Computed values

[r2SCAN meta-GGA] PbN3Cl (No. 11), +1.6% uniaxial deformation along [001] (remark: without LO-TO splitting): highest Γ-point phonon frequency = 2097 cm-1
[DFT-LDA] Ti-Cu-Al compound Ti2CuAl3 (No. 166), +0.75% isotropic strain within the (11-20) plane: DOS near E_F (about ±0.2 eV) = 1.022 states/eV per atom, maximum site-projected spin moment = 0.000 Bohr magnetons
[BEEF-vdW] Ga3AlPBi2As (No. 25): cell volume per atom = 27.9 Å^3/atom
[DFT-LDA] lithium niobite (LiNbO2), +1.6% isotropic strain within the (11-20) plane: cell volume per atom = 9.4 Å^3/atom [experiment: unstrained LiNbO2 (P63/mmc): volume 9.66 Å³/atom (diffraction)]
[HSE03] scandium indium gallium nitride (Sc3In3GaN7) (No. 160), -0.5% isotropic strain within the (0001) plane: calculated lowest direct band-gap energy E_dir = 1.812 eV
[GGA-PBEsol] Au-In-Sn compound AuInSn2 (No. 99): lowest optical-branch frequency at the BZ center (negative for an imaginary mode) = 27.95 cm-1
[PBEsol+D3] Cs3F2Br (No. 164), -4.5% isotropic strain within the (10-10) plane: cell volume per atom = 29.6 Å^3/atom
[r2SCAN meta-GGA] magnesium boron nitride (Mg3BN3) (No. 194): lowest optical-branch frequency at the BZ center (negative for an imaginary mode) = 53.59 cm-1
[HSE06 hybrid DFT] zirconium tungsten silicide (ZrW2Si2) (No. 127), cell parameters taken from ZrTa2Si2: calculated band gap = 0.00 eV
[HSE06 hybrid DFT] NbRhCoZn (I-4m2), at 20 GPa: calculated band gap = 0.00 eV
[HSE06 hybrid DFT] CsBrF (No. 139): calculated band gap = 4.03 eV
[GGA-PBEsol] barium arsenide (BaAs) (No. 12) (remark: without LO-TO splitting): highest Γ-point phonon frequency = 235 cm-1
[GGA-PBEsol] lanthanum tin selenide (La2SnSe) (No. 123): lowest optical-branch frequency at the BZ center (negative for an imaginary mode) = 62.16 cm-1
[r2SCAN meta-GGA] ScAl4N5 (I-4m2): effective mass of electrons = 0.50 m_0
[r2SCAN meta-GGA] RbBeBr2Cl (No. 36): formation energy per atom = -1.75 eV atom⁻¹
[GGA-PBEsol] GaAlP2 (I-42d): formation energy per atom = -0.49 eV atom⁻¹
[r2SCAN meta-GGA] HgPbTeSe (No. 25): volumetric mass density = 6.755 g/cc, average nearest-neighbor distance = 2.812 Å, average distance from Se to its 4 nearest neighbors = 2.835 Å, average distance from Te to its 4 nearest neighbors = 2.997 Å
[HSE06 hybrid DFT] Mg8SeSTe6 (No. 6), -1% uniaxial deformation along [010]: lowest optical-branch frequency at the BZ center (negative for an imaginary mode) = 42.49 cm-1
[GGA-PBEsol] YCuOSe (No. 129), under 10 GPa pressure: ε_s = 15.7
[Hartree-Fock] cesium potassium silver antimonide (Cs3KAg2Sb2) (No. 6): cell volume per atom = 48.5 Å^3/atom
[GGA-PBEsol] MgCd3SeTe3 (No. 25), +2% strain along [010], no Poisson relaxation (remark: doubtful): ε_s = 11.0
[r2SCAN+rVV10] Ti-Rh-Li compound TiRh2Li (No. 123), cell parameters taken from TiRh2Zn: DOS near E_F (about ±0.2 eV) = 0.420 states/eV per atom, average electron speed at the Fermi level = 5.727 10⁵ m/s
[HSE06 hybrid DFT] A15 V3Ir (No. 223), +1.2% isotropic strain within the (111) plane: lowest optical-branch frequency at the BZ center (negative for an imaginary mode) = 145.3 cm-1
[HSE06 hybrid DFT] Ba-Sr-Zn-In compound BaSrZn2In2 (No. 164): elastic tensor component C33 = 48.67 GPa, elastic tensor component C44 = 19.44 GPa, Poisson's ratio (Voigt–Reuss–Hill average) = 0.216, polycrystalline longitudinal sound velocity = 3.469 km/s, transverse acoustic velocity v_T in polycrystalline form = 2.087 km/s, Debye temperature from elastic constants = 222.6 K
[SCAN+rVV10] LaInSiSn (No. 47) (remark: doubtful: it includes the strain energy of another functional's geometry): formation energy per atom = -0.45 eV atom⁻¹
[HSE06 hybrid DFT] Ag-Cu compound Ag3Cu (No. 139), cell parameters taken from Pd3Cu: DOS near E_F (about ±0.2 eV) = 0.215 states/eV per atom, average electron speed at the Fermi level = 15.43 10⁵ m/s
[GGA-PBEsol] ordered Sn0.2Ge0.8 (No. 160), under 3 GPa pressure: DOS near E_F (about ±0.2 eV) = 0.051 states/eV per atom
[GGA-PBEsol] CuAuCdGeS3Te (No. 1): maximum phonon frequency at Γ (simulation cell) = 348.4 cm-1, formation energy referenced to the Cm phases of Cu2CdGeS3Te and Au2CdGeS3Te = 0.012 meV per atom
[r2SCAN+SOC] yttrium bismuth oxide (Y2BiO2) (No. 139), +2.4% isotropic strain within the (100) plane (remark: doubtful): strain energy E_s = 6.325 meV per atom
[HSE06 hybrid DFT] CdIn2SiAs4 (No. 121): formation energy per atom = -0.28 eV atom⁻¹
[HSE06 hybrid DFT] HfNH (No. 216): volumetric mass density = 10.55 g/cc, average nearest-neighbor distance = 2.146 Å, lattice parameter along the a axis = 4.957 Å, ⟨d⟩ from the Hf site to its 8 NNs = 2.146 Å
[GGA-PBEsol] CsZnBiF6 (P312), -1% biaxial strain in the (10-10) plane: lowest optical-branch frequency at the BZ center (negative for an imaginary mode) = -36.90 cm-1, relative permittivity ε_r (electronic contribution, averaged over directions) = 2.342, orientationally averaged refractive index in the long-wavelength limit = 1.530